First-principles data

crystal & symmetry & case & theory & calculated bandgap energy [eV] & expt. \\
\hline
TiAl12 & Im-3 & (001) surface, 3.8 Å film & DFT (LDA) & 0.0 & - \\
Ru$_4$RhNi intermetallic & P3m1 & (11$\bar{2}$0) facet, 6.7 Å film & HISS & 0.0 & - \\
hafnium titanium nitride (Hf$_2$TiN$_2$) & C2/m & (001) facet, 22.5 Å film & DFT-r2SCAN & 0.0 & - \\
Hf$_5$Zn intermetallic & Cmmm & (010) facet, 6.5 Å film & DFT-PBEsol & 0.0 & - \\
W$_4$Rh$_5$Zn intermetallic & P4/mmm & (101) facet, 10.9 Å film & DFT-HSE06 & 0.0 & - \\
MgV$_5$Ru$_6$ intermetallic & - & slab model of the (001) surface, about 13 Å thick ({110} on the underlying cubic axes), with Os for the outermost Ru & HSE03 & 0.0 & - \\
palladium bismuth arsenide (Pd$_4$BiAs$_3$) & Imm2 & - & DFT-HSE06 & 0.0 & - \\
Ga$_6$P$_5$As & C2 & - & DFT-PBEsol & 1.4 & - \\
TlCdSbBr6 & P312 & (11-20) surface, 14.3 Å film & HISS & 4.0 & - \\
Hf2ZrNbN3 & R3m & (11-20) surface, 7.9 Å film & DFT-HSE06 & 0.0 & - \\
2H-silver aluminium oxide & - & (10$\bar{1}$0) facet, 10.0 Å film & DFT-HSE06 & 2.5 & bulk AgAlO2 (Pna21): band gap = 2.8 eV (powder) \\
BaCaZn & - & (100) film, about 14 Å thick (on the ordered crystal's own axes), with Sr for the outermost Ca & DFT-HSE06 & 0.0 & - \\